rhombohedral ordered Cd0.2Zn0.8S0.8Se0.2 (R3m), (0001)-plane biaxial strain: +0.75%
functional: DFT (PBEsol)
mean electron mass: 0.14 m_e

tetragonal ordered Hf0.5Ti0.5O2 (I-4m2), 15 GPa
functional: PBE+U
calculated smallest direct gap: 3.084 eV

NaCl-type cerium monotelluride, (001)-plane biaxial strain: +1.5%
functional: CHGNet 0.3.0 (machine-learned potential)
energy relative to the unstrained cell: 5.063 meV/atom
mean in-plane stress, positive in tension: 1.554 GPa

monoclinic Ga3PAs2 (Cc)
functional: SevenNet-0 (machine-learned potential)
energy relative to the Imm2 order: -0.110 meV/atom

rhombohedral CsKH6SnO6 (R3)
functional: DFT (r2SCAN)
remark: doubtful
hole mass (harmonic mean over directions): 4.434 m_e

tetragonal strontium iridium vanadium oxide Sr2IrVO6 (I4/m)
functional: optB88-vdW
remark: doubtful: the gap is so narrow that the bands may be inverted
mean electron mass: 0.53 m_e

monoclinic ordered Cd0.25Zn0.75O (Cm), at the lattice parameters of MgZn3O4
functional: r²SCAN+D3(BJ)
calculated band gap: 0.84 eV
experimental value: Cd0.25Zn0.75O (alloy, P63mc): band gap = 2.46 eV (film, near-band-edge luminescence)

tetragonal intermetallic Mn2Pt3Ni3 (P4mm), [100] axis strained uniaxially by +3%
functional: MACE-MPA-0 (machine-learned potential)
volume: 13.6 Å³/atom

monoclinic titanium ruthenium iridium oxide TiRu2IrO8 (P2/m), [100] axis strained uniaxially by +1.6%
functional: DFT (PBEsol)
remark: doubtful: it includes the strain energy of another functional's geometry
energy relative to the unstrained cell: 2.657 meV/atom

monoclinic ordered Zr0.5Ti0.5O2 (P2_1), [010] axis strained uniaxially by +1.5%
functional: DFT-LDA
lattice constant a: 4.871 Å
lattice constant b: 5.106 Å
lattice constant c: 5.031 Å
density: 5.456 g/cm³
mean distance to the nearest neighbour: 1.986 Å
shortest distance from Zr to its first shell of neighbours: 2.024 Å
experimental value: unstrained Zr0.5Ti0.5O2 (orthorhombic, Pbcn): density = 5.15 g/cm³ (theoretical density from unit cell)

trigonal ordered VSnS3.5Se0.5 (P3m1), [11-20] axis strained uniaxially by -2%
functional: PET-OMat-S+D3(BJ) (machine-learned potential)
energy relative to the unstrained cell: 2.688 meV/atom
uniaxial stress, positive in tension: -2.217 GPa

trigonal Hg6S5Se (P3m1)
functional: Stillinger-Weber (force field)
volume: 25.6 Å³/atom